- F2 O6 P2 Se1 (space group P-3): r²SCAN+D3(BJ) (remark: without LO-TO splitting) maximum zone-center phonon frequency (no LO-TO splitting) 1066 cm⁻¹
- O6 Pb1 Sn1 Sr2 (space group P21/c), at a pressure of 12 GPa: MACE-MPA-0 (machine-learned potential) volume per atom 13.4 Å³ per atom
- Hf2 O8 Pb1 Si1 (space group Cmm2): r2SCAN average electron effective mass 0.41 m0
- ordered Sn0.5Ge1.5Pb3 (space group I-4m2): vdW-DF2 volume per atom 41.1 Å³ per atom
- Cd6 S3 Se2 Te1 (space group P-4m2): PBEsol second-order elastic constant C33 64.72 GPa, second-order elastic constant C44 21.84 GPa, ν (Hill average) 0.367, speed of sound (longitudinal, polycrystalline) 3.746 km/s, transverse sound velocity vt of the polycrystalline aggregate 1.718 km/s, elastic Debye temperature θD 191.5 K
- lithium niobate-type MgTiO3: PBEsol minimum optical phonon frequency ω_min at the Γ point (imaginary modes negative) 239.8 cm⁻¹, ε∞ (isotropic average) 5.146, isotropic average of the lattice thermal conductivity tensor at 300 K 11.32 W/(m K), κL (⊥ c, 300 K) 11.41 W/(m K), phonon thermal conductivity along the c-axis at 300 K 11.13 W/(m K), Tr(κL)/3 at 300 K with zero isotopic mass variance 11.43 W/(m K) [experiment: MgTiO3 (R-3): thermal conductivity 6.7 W/(m K) (ceramic, 298 K, 1.7% porosity), thermal conductivity 7.53 W/(m K) (commercial dielectric ceramic grade)]
- I3 In2 Na1 (space group Immm), biaxial ε∥ = -4.5%, (010) plane: MACE-MPA-0 (machine-learned potential) energy difference ΔE with respect to the unstrained lattice 24.10 meV atom⁻¹, average in-plane normal stress (+ tensile, − compressive) -2.362 GPa
- Er2 Ga1 La1 (space group P4/mmm): r2SCAN volume per atom 28.5 Å³ per atom
- Ag1 Lu1 Se3 Sr1 (space group Cmcm): PBEsol directional harmonic mean hole mass ⟨1/mh*⟩⁻¹ 0.343 m0, Voigt–Reuss–Hill shear modulus 21.42 GPa, E_Hill 56.53 GPa, ν (Hill average) 0.320, speed of sound (longitudinal, polycrystalline) 3.398 km/s
- S2 Sn1 (space group Pna21): r2SCAN volume per atom 28.5 Å³ per atom
- Al1 P1 S1 Zn1 (space group R3m): r2SCAN (remark: without LO-TO splitting) maximum zone-center phonon frequency (no LO-TO splitting) 456 cm⁻¹
- Hf1 In1 Pd1 (space group P63/mmc): PBEsol formation enthalpy -0.54 eV per atom
- Au3 Cu1 La2 (space group Pmm2): optB86b-vdW density of states within about 0.2 eV of the Fermi energy 0.717 states/eV per atom
- C3 Nb1 Ti1 W1 (space group Amm2): PBEsol volume per atom 10.7 Å³ per atom
- epsilon-Bi2O3, biaxial ε∥ = +3%, (100) plane: r2SCAN calculated Eg (direct) 2.837 eV [experiment: unstrained Bi2O3 (β, tetragonal, P-421c): band gap 2.58 eV]
- In1 N7 Sc6 (space group I4/mmm): N12 volume per atom 11.2 Å³ per atom
- BaAl2Se4 (space group Cccm): PBEsol formation enthalpy -1.29 eV per atom
- ordered NaMg0.5Hg0.5F3 (space group R3): PET-MAD-S 1.6 (machine-learned potential) formation enthalpy -2.81 eV per atom
- AlBN2 (space group Pc), +0.5% uniaxial strain along [001]: evGW@r²SCAN calculated Eg (direct) 5.161 eV
- tetragonal perovskite BaTiO3: HSE06 calculated Eg 3.37 eV [experiment: band gap 3.05 eV (approximate value)]
- Zr2C (space group P-3m1), on the lattice of Nb2C: SevenNet-l3i5 (machine-learned potential) minimum optical phonon frequency ω_min at the Γ point (imaginary modes negative) 189.4 cm⁻¹
- Li2MgHgN2 (space group R3m): PBEsol formation enthalpy -0.22 eV per atom
- CsNO3 (space group Pmmn): PBEsol volume per atom 17.2 Å³ per atom [experiment: CsNO3 (P31): volume 17.70 Å³/atom (diffraction)]
- C5 Ta6 (space group C2/m), biaxial ε∥ = -1%, (001) plane: SevenNet-l3i5 (machine-learned potential) energy difference ΔE with respect to the unstrained lattice 2.518 meV atom⁻¹, average in-plane normal stress (+ tensile, − compressive) -3.327 GPa